We ran PBE on ZrCuSi2 [P4/nmm] and found that its density is 5.61 g/cm3, its energy above the lowest-energy combination of other phases is 17 meV/atom, its energy of cohesion is 5.25 eV/atom and its total DOS at the Fermi energy is 0.40 per eV per atom.
We ran r2SCAN+rVV10 on SrIr3B [Pm-3m] and found that its calculated VBM–CBM gap is 0.00 eV.
We ran HSE (33% exact exchange) on Mg-doped (10^16 cm⁻³) cubic GaN alloyed with 24% cubic AlN and grown at 920 °C with an anion share of 1 and found that its acceptor level EA is 0.526 eV.
We ran LDA on Mo2MnB4 [Immm] (compare: mixture) and found that its LDA-calculated energy gap is 0.00 eV.
When MgV2B5 [R-3m] is calculated with r2SCAN, the E_f is -0.59 eV/atom.
Experiment gives EuRu2As2 (I4/mmm) a saturation moment per atom of 1.352 μB (polycrystal, 2 K, SQUID magnetometry in 10 kOe). When EuRu2As2 [I4/mmm] is calculated with r2SCAN, the net magnetic moment μ is 1.38 μ_B/atom.
We ran r2SCAN on HfO2: the (−111) surface of monoclinic HfO2 with 1 N and 3 H added, and 2 O removed, structure b3605b and found that its energy relative to the starting structure is -2.31 eV.
When Ni2Ir3Pt2Be2 [I4/mmm] is calculated with PBE, the net magnetic moment μ is 0.00 μ_B/atom.
We ran r2SCAN+rVV10 on CsAlPo2 [I4/mcm] and found that its E_f is -0.75 eV/atom.
When Ba3Sc2O5S [P4/mmm] is calculated with PBEsol, the net magnetic moment μ is 0.00 μ_B/atom.
When Cs2Ru3Rh3P5 [Imm2] is calculated with r2SCAN+rVV10, the density is 6.52 g/cm3, the energy above the lowest-energy combination of other phases is 61 meV/atom, the energy of cohesion is 5.11 eV/atom and the total DOS at the Fermi energy is 0.44 per eV per atom.
We ran PBEsol on In2O3: In2O3 with 3 O and 1 H added, in charge state −1, structure b05f86 and found that its energy relative to the starting structure is -0.30 eV.
When NaYTe2 [R-3m] is calculated with HSE06, the calculated VBM–CBM gap is 1.84 eV.
We ran r2SCAN on Ge8H [R-3m] (spin-restricted) and found that its density is 4.89 g/cm3, its energy of cohesion is 3.53 eV/atom and its total DOS at the Fermi energy is 0.287 per eV per atom.
We ran r2SCAN+rVV10 on CsNiRu2Sb3 [Immm] and found that its density is 6.39 g/cm3, its energy of cohesion is 4.11 eV/atom and its total DOS at the Fermi energy is 0.317 per eV per atom.
We ran r2SCAN on Ba2Pd2Al [Fdd2] and found that its density is 6.25 g/cm3, its energy above the lowest-energy combination of other phases is 33 meV/atom, its energy of cohesion is 3.78 eV/atom and its total DOS at the Fermi energy is 0.64 per eV per atom.
When NaErMgCl6 [Cc] is calculated with r2SCAN+rVV10, the E_f is -2.39 eV/atom.
We ran HSE06+D3 on Bi2Zn5Si4F36 [P-3] and found that its E_f is -2.68 eV/atom.
We ran r2SCAN+rVV10 on CaAcI5 [P2/m] and found that its E_f is -1.75 eV/atom.
As measured, Cs2TeBr6 (Fm-3m) has a volume of 35.85 Å³/atom (diffraction). When vacancy-ordered double perovskite Cs2TeBr6 [Fm-3m] is calculated with rev-vdW-DF2, the average volume per atom is 36.0 Å³/atom.
When Cs2RbYF6 [Fm-3m] is calculated with r2SCAN, the net magnetic moment μ is 0.00 μ_B/atom.
We ran HSE06, with the vacuum from r2SCAN+rVV10 on the (0 0 1) TlOCl surface [Pmmn] and found that its IP (HSE06) is 8.33 eV and its electron affinity χ of the lowest-energy surface calculated with HSE06 is 6.37 eV.
When a neutral O vacancy (VO) in RbKBi2O6 [R-3] (under oxygen-rich conditions) is calculated with r2SCAN, the E_f is 1.50 eV.
When cubic (3C) SiC with gallium doping of 10^19 cm⁻³, grown at 2200 °C and anion share 1 is calculated with HSE06 defect energies in mass action (remark: in holes, at the solubility limit), the doping limit in cm⁻³ (log10) is 18.75.